Simulation summary

monoclinic CdCaI₄ [P2/m, monoclinic] by PET-MAD-S 1.6+D3(BJ) (machine-learned potential) -> mean atomic volume 38 Å^3/atom
monoclinic PbSnSi₄Ge₆ [Cm, monoclinic], (010)-oriented surface, 12.2 Å film by PBEsol -> mean distance to the closest neighbouring atom 2.460 Å, separation of the film's two opposite outermost atomic planes 11.54 Å, shortest nearest-neighbor distance 2.386 Å
WC-type molybdenum monocarbide, (112̄0)-oriented surface, 5.8 Å film by PBEsol -> DOS within ~0.2 eV of EF 0.579 states/eV per atom
hexagonal CdS (cadmium sulfide) [P6₃/mmc, hexagonal], (101̄0)-oriented surface, 9.9 Å film by PBEsol -> surface energy σ 0.5 J/m2
trigonal Sn₂ZnPt [P3̄m1, trigonal] by PBE -> elastic stiffness coefficient c13 44.80 GPa, elastic stiffness coefficient c33 151.2 GPa, elastic stiffness coefficient c44 28.72 GPa
FeB-type hafnium monosilicide, (100)-oriented surface, 13.7 Å film by rev-vdW-DF2 -> DOS within ~0.2 eV of EF 0.527 states/eV per atom
tetragonal GaIn₂Sb₃ [I4̄m2, tetragonal] by PBE -> bulk elastic modulus 39 GPa
orthorhombic Ni₂PdSi₆ [Fmmm, orthorhombic] by LAK -> calculated E_gap 0.0 eV
BN [P-6m2], sheet, 4 layers by vdW-DF-cx (remark: doubtful) -> ionization energy 6.1 eV
TiAl3-type Pd₃Ta, (100)-oriented surface, 3.9 Å film by r2SCAN+rVV10 -> DOS within ~0.2 eV of EF 1.087 states/eV per atom
cubic ZnReTaSc [F4̄3m, cubic], neutral Sc_Re defect, 32-atom cell, from the pure elements by MACE-MPA-0 (machine-learned potential) -> defect formation energy 1.5 eV
monoclinic NiFeGeSi [P2₁, monoclinic], (100)-oriented surface, 9.1 Å film by PBE+rVV10L (remark: doubtful: it includes the strain energy of another functional's geometry) -> surface energy σ 1.5 J/m2
tetragonal Al₄CuRu [I422, tetragonal], (100)-oriented surface, 5.9 Å film by rev-vdW-DF2 -> DOS within ~0.2 eV of EF 0.634 states/eV per atom
rutile HfO2 [P42/mnm], (001) surface, 4.9 Å film by vdW-DF-C09 -> calculated direct band gap 2.663 eV [measured: bulk HfO2 (monoclinic, P21/c): smallest direct gap = 5.61 eV (powder, 300 K, diffuse reflectance)]
Hf2TiCN2 [P-3m1] by PBE (remark: without LO-TO splitting) -> highest phonon wavenumber at q = 0 (without LO–TO splitting) 625 1/cm
trigonal ordered Ga₀.₅Al₀.₅As [P3m1, trigonal], neutral Vac_As defect (next to 1 Al and 3 Ga), under +2.4% of biaxial strain in the (0001) plane, 32-atom cell by HSE06 -> calculated HOMO-LUMO gap 0.000 eV